Calculated properties

GGA-PBEsol run on HfPdCuSi2 (space group I-4m2) finished: V/N = 14.6 Å³/atom
MACE-MPA-0 (machine-learned potential) run on SrPdAuSi2 (space group I-4m2), [110] axis strained uniaxially by -1.2% finished: V/N = 19.4 Å³/atom
PET-OMat-S (machine-learned potential) run on cubic perovskite lanthanum ferrite finished: V/N = 12.4 Å³/atom; vs lab value: LaFeO3 (Pnma): volume = 12.10 Å³/atom (50 K, diffraction)
r2SCAN+SOC run on MgWN2 (space group P6_3mc) finished: V/N = 10.8 Å³/atom
SevenNet-l3i5 (machine-learned potential) run on CsTlIn2I4 (space group P2/m) finished: V/N = 47.9 Å³/atom
r²SCAN run on BaMnSb (space group P4/nmm) (remark: not the ground state) finished: V/N = 30.2 Å³/atom
rMS-RPBEl run on strontium carbonate (space group Imm2) finished: V/N = 14.7 Å³/atom; vs lab value: SrCO3 (Pnma): volume = 12.76 Å³/atom (diffraction)
PET-OMat-S+D3(BJ) (machine-learned potential) run on CuAgB2S4 (space group I-4), +1.2% biaxial strain in the (100) plane finished: V/N = 14.9 Å³/atom
MACE-MPA-0 (machine-learned potential) run on Ca2SnSb2 (space group Immm) finished: V/N = 29.6 Å³/atom
PET-MAD-S 1.6+D3(BJ) (machine-learned potential) run on SiCl4 (space group I-42m) finished: V/N = 28.7 Å³/atom
r²SCAN run on Co2Ni4In2BC (space group I4/mmm) finished: V/N = 11.5 Å³/atom
r²SCAN run on Pt4AlGa3Ge4 (space group P-43m), [001] axis strained uniaxially by +2% finished: V/N = 17.7 Å³/atom
GGA-PBEsol run on B20 PtAl (space group P2_13) finished: V/N = 14.4 Å³/atom
LDA run on KSrCO3F (space group P-6m2), biaxially strained by -2% in the (0001) plane finished: V/N = 14.4 Å³/atom; vs lab value: unstrained KSrCO3F (P-6m2): volume = 16.07 Å³/atom (293 K, diffraction)
PET-OMAD-S (machine-learned potential) run on GaSH (space group P-6m2) finished: V/N = 11.7 Å³/atom
BEEF-vdW run on C11b Cr2Al (space group I4/mmm), +2% uniaxial strain along [100] finished: V/N = 12.7 Å³/atom